Q: What does r²SCAN give for AlInPt in No. 129?
A: The lattice parameter along the a axis is 4.316 Å, the cell length c is 6.261 Å, the D_calc is 9.594 g/cm³, the average nearest-neighbour interatomic distance is 2.629 Å, the shortest Al–neighbor distance in the first coordination shell is 2.545 Å and the d_max from Al to its first coordination shell is 2.545 Å.

Task: estimate the r²SCAN result for PdPt₇ in No. 225.
Answer: lattice parameter along the a axis 7.875 Å, D_calc 20.02 g/cm³, average nearest-neighbour interatomic distance 2.784 Å, shortest Pd–neighbor distance in the first coordination shell 2.784 Å and d_max from Pd to its first coordination shell 2.784 Å

Q: What does r²SCAN give for Cd₃S₃TeZn in No. 156 (under an applied pressure of 4 GPa)?
A: The lattice parameter along the a axis is 4.078 Å, the cell length c is 13.63 Å, the D_calc is 5.296 g/cm³ and the average nearest-neighbour interatomic distance is 2.462 Å.

Task: estimate the r²SCAN result for CoAsS in Pca21.
Answer: lattice parameter along the a axis 5.558 Å, b-axis lattice constant 5.563 Å, cell length c 5.552 Å, D_calc 6.420 g/cm³, average nearest-neighbour interatomic distance 2.279 Å and closest interatomic contact involving cobalt 2.274 Å
In experiments on it, a = 5.61 Å (cobaltite, on the paper's own axes) and the density is 6.275 g/cm³ (cobaltite, X-ray).

Q: What does r²SCAN give for Ba₃Ge₃Pb₂SbSr₃ in No. 5 (biaxially strained by -1% in the (010) plane)?
A: The lattice parameter along the a axis is 10.21 Å, the b-axis lattice constant is 12.34 Å, the cell length c is 6.703 Å, the D_calc is 5.749 g/cm³, the average nearest-neighbour interatomic distance is 3.150 Å and the shortest Ge–neighbor distance in the first coordination shell is 2.871 Å.

Task: estimate the PBEsol result for AuSn4InSb4 in P2 (-0.5% uniaxial strain along [001]).
Answer: lattice parameter along the a axis 6.597 Å, b-axis lattice constant 6.539 Å, cell length c 6.604 Å, D_calc 8.011 g/cm³, average nearest-neighbour interatomic distance 2.918 Å and shortest Sb–neighbor distance in the first coordination shell 2.927 Å

Task: estimate the r²SCAN+rVV10 result for MoS₆SnTa in No. 156 (under an applied pressure of 3 GPa).
Answer: lattice parameter along the a axis 3.405 Å, cell length c 16.92 Å, D_calc 5.746 g/cm³, average nearest-neighbour interatomic distance 2.470 Å, shortest S–neighbor distance in the first coordination shell 2.439 Å and d_max from S to its first coordination shell 2.501 Å

Q: What does r²SCAN+D3(BJ) give for V2Sn3S6Se4 in P3m1 (+2% uniaxial strain along [11-20])?
A: The lattice parameter along the a axis is 3.592 Å, the cell length c is 29.60 Å, the D_calc is 4.786 g/cm³, the average nearest-neighbour interatomic distance is 2.485 Å, the shortest Se–neighbor distance in the first coordination shell is 2.533 Å and the d_max from Se to its first coordination shell is 2.672 Å.

Q: What does rev-vdW-DF2 give for selenium in No. 15 (under an applied pressure of 8 GPa)?
A: The lattice parameter along the a axis is 12.78 Å, the b-axis lattice constant is 10.68 Å, the cell length c is 7.407 Å, the D_calc is 6.012 g/cm³, the average nearest-neighbour interatomic distance is 2.418 Å and the shortest Se–neighbor distance in the first coordination shell is 2.359 Å.
Measurements on Se (gray, hexagonal, P3121) at ambient pressure find a density of 4.809 g/cm³.

Task: estimate the r²SCAN result for Co₂NiTa in No. 119.
Answer: lattice parameter along the a axis 3.642 Å, cell length c 7.318 Å, D_calc 12.23 g/cm³, average nearest-neighbour interatomic distance 2.575 Å, shortest Ta–neighbor distance in the first coordination shell 2.575 Å and d_max from Ta to its first coordination shell 2.581 Å

Task: estimate the HSE06 result for AlGaN₄Y₂ in No. 12.
Answer: lattice parameter along the a axis 10.40 Å, b-axis lattice constant 3.236 Å, cell length c 5.593 Å, D_calc 5.931 g/cm³, average nearest-neighbour interatomic distance 2.206 Å and lattice angle β of the conventional cell 100.5 °

Task: estimate the r²SCAN result for FeGaSnZr₆ in No. 174 (biaxially strained by -2% in the (0001) plane).
Answer: lattice parameter along the a axis 7.788 Å, cell length c 3.472 Å, D_calc 7.208 g/cm³, average nearest-neighbour interatomic distance 2.754 Å, shortest Sn–neighbor distance in the first coordination shell 3.013 Å and d_max from Sn to its first coordination shell 3.472 Å

Q: What does r²SCAN+rVV10 give for Hf₄Se₈Te₂Zr in No. 156 (under an applied pressure of 4 GPa)?
A: The lattice parameter along the a axis is 3.723 Å, the cell length c is 30.02 Å, the D_calc is 7.795 g/cm³, the average nearest-neighbour interatomic distance is 2.672 Å, the shortest Hf–neighbor distance in the first coordination shell is 2.624 Å and the d_max from Hf to its first coordination shell is 2.846 Å.

Task: estimate the r²SCAN result for Mo₂N₄VZr in No. 10 (P2/m ordering, 67% unlike pairs).
Answer: lattice parameter along the a axis 4.973 Å, b-axis lattice constant 2.902 Å, cell length c 5.643 Å, D_calc 7.955 g/cm³ and average nearest-neighbour interatomic distance 2.134 Å

Q: What does PBEsol give for Cl₄Cu₂Mg in No. 39 (under an applied pressure of 2 GPa)?
A: The lattice parameter along the a axis is 7.222 Å, the b-axis lattice constant is 7.548 Å, the cell length c is 10.31 Å, the D_calc is 3.465 g/cm³, the average nearest-neighbour interatomic distance is 2.264 Å and the shortest Mg–neighbor distance in the first coordination shell is 2.317 Å.

Task: estimate the rev-vdW-DF2 result for CdGeMg₂O₄ in No. 8.
Answer: lattice parameter along the a axis 4.369 Å, b-axis lattice constant 4.264 Å, cell length c 10.95 Å, D_calc 4.846 g/cm³, average nearest-neighbour interatomic distance 2.057 Å and lattice angle β of the conventional cell 91.39 °

Task: estimate the r²SCAN result for B₃Ta₃W in No. 160 (uniaxially strained by +2.25% along [0001]).
Answer: lattice parameter along the a axis 3.194 Å, cell length c 30.91 Å, D_calc 13.85 g/cm³, average nearest-neighbour interatomic distance 2.238 Å, shortest Ta–neighbor distance in the first coordination shell 2.236 Å and d_max from Ta to its first coordination shell 2.295 Å

Task: estimate the r²SCAN result for tetragonal CaTiO3 in I4/mcm (-1.5% biaxial strain in the (001) plane).
Answer: lattice parameter along the a axis 5.292 Å, cell length c 7.871 Å, D_calc 4.096 g/cm³, average nearest-neighbour interatomic distance 2.034 Å, shortest Ti–neighbor distance in the first coordination shell 1.928 Å and d_max from Ti to its first coordination shell 1.968 Å
In the lab, unstrained CaTiO3 (orthorhombic, Pnma) shows a density of 4.1 g/cm³. In the lab, unstrained CaTiO3 (tetragonal, I4/mcm) shows a = 5.498, c = 7.783 Å (high-temperature phase, between 1498 and 1634 K).

Task: estimate the r²SCAN result for Al₆CuPtRh in No. 99.
Answer: lattice parameter along the a axis 4.228 Å, cell length c 8.427 Å, D_calc 5.771 g/cm³ and average nearest-neighbour interatomic distance 2.528 Å

Q: What does HSE06+D3 give for Ga₂InSe₂Te in No. 156 (under an applied pressure of 1 GPa)?
A: The lattice parameter along the a axis is 3.929 Å, the cell length c is 24.57 Å, the D_calc is 5.457 g/cm³, the average nearest-neighbour interatomic distance is 2.557 Å, the shortest Se–neighbor distance in the first coordination shell is 2.506 Å and the d_max from Se to its first coordination shell is 2.611 Å.

Task: estimate the r²SCAN result for red lead in No. 55 (remark: doubtful: two programs disagree under PBEsol).
Answer: lattice parameter along the a axis 6.908 Å

Task: estimate the PBE result for As₇Co₃Mn₉Tm₂ in No. 6.
Answer: lattice parameter along the a axis 9.620 Å, b-axis lattice constant 3.753 Å, cell length c 9.634 Å and lattice angle β of the conventional cell 119.6 °

Task: estimate the PBEsol result for CoNiPt in No. 156 (biaxially strained by +1.5% in the (112̄0) plane).
Answer: lattice parameter along the a axis 2.646 Å, cell length c 6.286 Å, D_calc 13.80 g/cm³, average nearest-neighbour interatomic distance 2.491 Å, shortest Ni–neighbor distance in the first coordination shell 2.437 Å and d_max from Ni to its first coordination shell 2.693 Å

Task: estimate the r²SCAN+rVV10 result for Mo₂PtSe₂Te₄ in No. 187 (biaxially strained by -2% in the (0001) plane).
Answer: lattice parameter along the a axis 3.486 Å, cell length c 21.16 Å, D_calc 7.869 g/cm³, average nearest-neighbour interatomic distance 2.655 Å, shortest Te–neighbor distance in the first coordination shell 2.713 Å and d_max from Te to its first coordination shell 2.714 Å

Q: What does r²SCAN give for Ta3W2Mo in Cmmm (+0.5% biaxial strain in the (100) plane)?
A: The lattice parameter along the a axis is 4.544 Å, the b-axis lattice constant is 13.74 Å, the cell length c is 6.477 Å, the D_calc is 16.54 g/cm³, the average nearest-neighbour interatomic distance is 2.788 Å and the shortest W–neighbor distance in the first coordination shell is 2.788 Å.

Q: What does HSE06+D3 give for Hf3Br2Cl4 in P3m1 (-0.75% biaxial strain in the (0001) plane)?
A: The lattice parameter along the a axis is 3.330 Å, the cell length c is 20.75 Å, the D_calc is 6.974 g/cm³, the average nearest-neighbour interatomic distance is 2.603 Å, the shortest Br–neighbor distance in the first coordination shell is 2.682 Å and the d_max from Br to its first coordination shell is 2.683 Å.

Q: What does HSE06 give for Hg₂S₅Zn₃ in No. 160 (uniaxially strained by -2% along [11̄00])?
A: The lattice parameter along the a axis is 3.910 Å, the cell length c is 49.36 Å, the D_calc is 5.693 g/cm³, the average nearest-neighbour interatomic distance is 2.383 Å, the shortest S–neighbor distance in the first coordination shell is 2.332 Å and the d_max from S to its first coordination shell is 2.530 Å.

Task: estimate the r²SCAN result for Al₃Ti₂W in No. 38 (uniaxially strained by -1.2% along [001]).
Answer: lattice parameter along the a axis 4.024 Å, b-axis lattice constant 3.791 Å, cell length c 12.27 Å, D_calc 6.400 g/cm³, average nearest-neighbour interatomic distance 2.754 Å and shortest W–neighbor distance in the first coordination shell 2.739 Å

Q: What does r²SCAN give for Cu₂GeSeTe₃Zn in No. 8 (Cm ordering, 50% unlike pairs)?
A: The lattice parameter along the a axis is 8.362 Å, the b-axis lattice constant is 8.395 Å, the cell length c is 7.199 Å, the D_calc is 5.850 g/cm³ and the average nearest-neighbour interatomic distance is 2.480 Å.

Task: estimate the HSE06 result for scheelite-type yttrium orthovanadate in No. 88.
Answer: lattice parameter along the a axis 5.019 Å, cell length c 11.20 Å, D_calc 4.799 g/cm³, average nearest-neighbour interatomic distance 1.819 Å, shortest O–neighbor distance in the first coordination shell 1.712 Å and d_max from O to its first coordination shell 1.712 Å
Experimentally, it has a = 5.04, c = 11.24 Å (powder, X-ray diffraction). Experimentally, YVO4 (I41/amd) has a density of 4.23 g/cm³ (single crystal, 300 K).

Q: What does r²SCAN give for Ni5Sn in Cmmm (+1% biaxial strain in the (001) plane)?
A: The lattice parameter along the a axis is 3.713 Å, the b-axis lattice constant is 10.72 Å, the cell length c is 3.595 Å, the D_calc is 9.567 g/cm³, the average nearest-neighbour interatomic distance is 2.480 Å and the shortest Ni–neighbor distance in the first coordination shell is 2.428 Å.

Q: What does PBEsol give for Y3SiN in Cmcm?
A: The lattice parameter along the a axis is 3.627 Å, the b-axis lattice constant is 12.04 Å, the cell length c is 9.234 Å, the D_calc is 5.088 g/cm³ and the average nearest-neighbour interatomic distance is 2.513 Å.